DFT results

* tetragonal Ga3As2P (space group I-4m2, no. 119): DFT-PBE shear modulus (Hill average) 44.02 GPa, Young's modulus (Hill average) 108.0 GPa, elastic constant C11 132.1 GPa, elastic constant C12 20.63 GPa, elastic constant C13 45.05 GPa
* monoclinic Sr2PbSnO6 (space group C2/m, no. 12): SevenNet-0+D3(BJ) (machine-learned potential) shear modulus (Hill average) 49.19 GPa, Young's modulus (Hill average) 130.7 GPa, Poisson's ratio (Hill average) 0.328, longitudinal speed of sound in a polycrystal 5.271 km/s, transverse speed of sound in a polycrystal 2.667 km/s, elastic Debye temperature 366.4 K
* rhombohedral GaAlP2 (space group R3m, no. 160), keeping the GaAlAs2 lattice: DFT-PBE shear modulus (Hill average) 43.00 GPa, Young's modulus (Hill average) 97.29 GPa, elastic constant C11 106.2 GPa, elastic constant C12 15.85 GPa, elastic constant C13 9.95 GPa
* orthorhombic Zn4SSe2Te (space group Ama2, no. 40): Stillinger-Weber (force field) shear modulus (Hill average) 33.11 GPa, Young's modulus (Hill average) 86.65 GPa, highest zone-centre vibration of the computed cell 421.4 cm⁻¹, energy relative to the I-4 order 2.758 meV/atom
* CsCl-type RuTi: SevenNet-l3i5 (machine-learned potential) shear modulus (Hill average) 67.48 GPa, Young's modulus (Hill average) 185.1 GPa, elastic constant C11 352.9 GPa, elastic constant C12 184.4 GPa, elastic constant C44 58.15 GPa, Poisson's ratio (Hill average) 0.372
* 2H-gallium(III) antimonide, at p = 0.5 GPa: MACE-MPA-0 (machine-learned potential) shear modulus (Hill average) 26.61 GPa, Young's modulus (Hill average) 68.21 GPa, elastic constant C11 88.42 GPa, elastic constant C12 38.02 GPa, elastic constant C13 27.01 GPa, elastic constant C33 107.8 GPa [experiment: GaSb (F-43m) at ambient pressure: shear modulus = 34.2 GPa (isotropic average of measured elastic constants), Young's modulus = 85 GPa (polycrystal, 298 K)]
* rhombohedral SnAl2SiO6 (space group R3, no. 146): MACE-MPA-0 (machine-learned potential) shear modulus (Hill average) 61.34 GPa, Young's modulus (Hill average) 164.5 GPa, elastic constant C11 333.2 GPa, elastic constant C12 142.6 GPa, elastic constant C13 84.93 GPa, elastic constant C33 280.2 GPa
* trigonal Ga2AlAsSb2 (space group P3m1, no. 156): DFT (LDA) (remark: doubtful) shear modulus (Hill average) 32.92 GPa, Young's modulus (Hill average) 83.45 GPa, elastic constant C11 105.9 GPa, elastic constant C12 41.72 GPa, elastic constant C13 30.45 GPa, elastic constant C33 121.4 GPa
* trigonal Cd2HgF6 (space group P-3m1, no. 164): DFT (LDA) shear modulus (Hill average) 33.24 GPa, Young's modulus (Hill average) 92.03 GPa, elastic constant C11 172.1 GPa, elastic constant C12 105.2 GPa, elastic constant C13 116.6 GPa
* cubic BST 50/50 (space group Fm-3m, no. 225): DFT-PBEsol shear modulus (Hill average) 117.0 GPa, Young's modulus (Hill average) 288.9 GPa, elastic constant C11 329.9 GPa, elastic constant C12 107.7 GPa, elastic constant C44 121.0 GPa
* β-cadmium indium selenide (space group I-4, no. 82): DFT-PBEsol shear modulus (Hill average) 15.48 GPa, Young's modulus (Hill average) 39.43 GPa, elastic constant C11 39.77 GPa, elastic constant C12 21.85 GPa, elastic constant C13 24.05 GPa
* monoclinic In2Ga3P5 (space group C2, no. 5): GFN1-xTB (tight binding) shear modulus (Hill average) 34.74 GPa, Young's modulus (Hill average) 89.80 GPa, Poisson's ratio (Hill average) 0.292, Vickers hardness (empirical estimate) 5.246 GPa, longitudinal speed of sound in a polycrystal 5.328 km/s, transverse speed of sound in a polycrystal 2.885 km/s
* monoclinic TiPtS4 (space group P2/m, no. 10): PET-OMAD-S+D3(BJ) (machine-learned potential) shear modulus (Hill average) 33.46 GPa, Young's modulus (Hill average) 83.78 GPa
* monoclinic Hf5Pt3Si8 (space group Pm, no. 6): PET-OMAD-S (machine-learned potential) shear modulus (Hill average) 55.98 GPa, Young's modulus (Hill average) 149.1 GPa, Poisson's ratio (Hill average) 0.331, longitudinal speed of sound in a polycrystal 4.462 km/s, transverse speed of sound in a polycrystal 2.241 km/s, elastic Debye temperature 297.9 K
* Co2PtNiSi4 (space group Pm): MACE-MPA-0 (machine-learned potential) shear modulus (Hill average) 83.41 GPa, Young's modulus (Hill average) 217.1 GPa
* hexagonal Sn2SbCl (space group P-6m2, no. 187): PET-OMAD-S (machine-learned potential) shear modulus (Hill average) 10.25 GPa, Young's modulus (Hill average) 28.30 GPa, elastic constant C11 49.66 GPa, elastic constant C12 32.04 GPa, elastic constant C13 36.08 GPa, elastic constant C33 47.18 GPa
* rhombohedral Ge3Sn3N8 (space group R3, no. 146): PET-OMAD-S (machine-learned potential) shear modulus (Hill average) 51.08 GPa, Young's modulus (Hill average) 135.2 GPa, elastic constant C11 202.6 GPa, elastic constant C12 82.74 GPa, elastic constant C13 76.28 GPa, elastic constant C33 278.3 GPa
* orthorhombic SnHf2SiO8 (space group Imm2, no. 44): PET-OMat-S (machine-learned potential) shear modulus (Hill average) 97.57 GPa, Young's modulus (Hill average) 252.2 GPa, Poisson's ratio (Hill average) 0.292, longitudinal speed of sound in a polycrystal 6.608 km/s, transverse speed of sound in a polycrystal 3.580 km/s, elastic Debye temperature 527.2 K
* tetragonal Cs2BrI (space group P4/mmm, no. 123): MACE-MPA-0 (machine-learned potential) shear modulus (Hill average) 5.39 GPa, Young's modulus (Hill average) 13.90 GPa, elastic constant C11 22.58 GPa, elastic constant C12 4.65 GPa, elastic constant C13 5.10 GPa, elastic constant C33 24.31 GPa
* trigonal Rb3As5O9 (space group P31m, no. 157): DFT-PBEsol shear modulus (Hill average) 4.16 GPa, Young's modulus (Hill average) 11.39 GPa, elastic constant C11 30.40 GPa, elastic constant C12 9.06 GPa, elastic constant C13 6.25 GPa
* Ba2SbNbO6 (space group P4/mmm): MACE-MPA-0 (machine-learned potential) shear modulus (Hill average) 55.33 GPa, Young's modulus (Hill average) 141.2 GPa, elastic constant C11 215.6 GPa, elastic constant C12 61.22 GPa, elastic constant C13 56.97 GPa, elastic constant C33 170.6 GPa
* monoclinic In3GaAl2N6 (space group Cm, no. 8): PET-OMat-S (machine-learned potential) shear modulus (Hill average) 78.43 GPa, Young's modulus (Hill average) 199.1 GPa
* 3R beta-indium sesquiselenide, keeping the Sb2Se3 lattice: PBE+D3(BJ) shear modulus (Hill average) 16.05 GPa, Young's modulus (Hill average) 39.40 GPa, elastic constant C11 83.13 GPa, elastic constant C12 27.96 GPa, elastic constant C13 9.98 GPa, elastic constant C33 18.28 GPa
* Zr4CdGeC2 (space group P-6m2): PET-MAD-S 1.6 (machine-learned potential) shear modulus (Hill average) 60.44 GPa, Young's modulus (Hill average) 154.9 GPa, elastic constant C11 230.1 GPa, elastic constant C12 59.77 GPa, elastic constant C13 66.28 GPa, elastic constant C33 217.0 GPa
* tetragonal GaInN2 (space group P4/mmm, no. 123): PET-OMat-S (machine-learned potential) shear modulus (Hill average) 106.6 GPa, Young's modulus (Hill average) 265.1 GPa, elastic constant C11 338.9 GPa, elastic constant C12 50.53 GPa, elastic constant C13 125.8 GPa, elastic constant C33 266.5 GPa
* trigonal MgCd2ZnO4 (space group P3m1, no. 156): SevenNet-l3i5 (machine-learned potential) shear modulus (Hill average) 28.44 GPa, Young's modulus (Hill average) 78.25 GPa, elastic constant C11 137.0 GPa, elastic constant C12 81.32 GPa, elastic constant C13 84.25 GPa, elastic constant C33 179.3 GPa
* tetragonal Pb2SnTiO6 (space group P4mm, no. 99): SevenNet-l3i5 (machine-learned potential) shear modulus (Hill average) 47.34 GPa, Young's modulus (Hill average) 122.2 GPa, energy relative to the Pmm2 structure -5.25 meV/atom
* MnCoNi2 (space group Pmm2): PET-OMat-S (machine-learned potential) shear modulus (Hill average) 83.29 GPa, Young's modulus (Hill average) 211.6 GPa
* rhombohedral In5PAs4 (space group R3m, no. 160): PET-OMAD-S (machine-learned potential) shear modulus (Hill average) 25.90 GPa, Young's modulus (Hill average) 67.20 GPa, elastic constant C11 96.55 GPa, elastic constant C12 38.41 GPa, elastic constant C13 31.31 GPa, elastic constant C33 102.2 GPa
* orthorhombic GaAlSb2 (space group Pmc2_1, no. 26): PET-OMAD-S (machine-learned potential) shear modulus (Hill average) 26.53 GPa, Young's modulus (Hill average) 67.37 GPa, Poisson's ratio (Hill average) 0.270, Vickers hardness (empirical estimate) 4.006 GPa, longitudinal speed of sound in a polycrystal 4.143 km/s, transverse speed of sound in a polycrystal 2.327 km/s [experiment: Al0.5Ga0.5Sb (alloy, F-43m): Knoop hardness = 335 kgf/mm², or 3.29 GPa (polycrystal)]
* tetragonal La2PN (space group P4/mmm, no. 123): PET-OMat-S (machine-learned potential) shear modulus (Hill average) 50.71 GPa, Young's modulus (Hill average) 128.9 GPa, elastic constant C11 157.0 GPa, elastic constant C12 72.72 GPa, elastic constant C13 48.49 GPa, elastic constant C33 190.1 GPa
* marcasite-type ruthenium diantimonide: rev-vdW-DF2 shear modulus (Hill average) 75.08 GPa, Young's modulus (Hill average) 183.7 GPa, Poisson's ratio (Hill average) 0.224, longitudinal speed of sound in a polycrystal 4.984 km/s, transverse speed of sound in a polycrystal 2.974 km/s, elastic Debye temperature 347.3 K [experiment: Debye temperature = 359 K (single crystal, calorimetric, specific heat)]